| Crystal | Space group | Theory | Remark | Result | experiment |
|---|---|---|---|---|---|
| hexagonal Cd3 Se1 Te2 | P63mc | WC | - | formation energy -0.4 eV per atom | - |
| monoclinic Mo1 Ta2 W2 | C2/m | PBEsol | without LO-TO splitting | highest zone-center phonon frequency 231 cm⁻¹ | - |
| NbTiGe | P-62m | MACE-MPA-0 (machine-learned potential) | - | bulk modulus 184 GPa | - |
| orthorhombic Pd1 Sb1 Se1 | Pmn21 | BEEF-vdW | - | volume 24 Å³ per atom | Pd1 Sb1 Se1 (P213): volume 21.08 Å³/atom (diffraction) |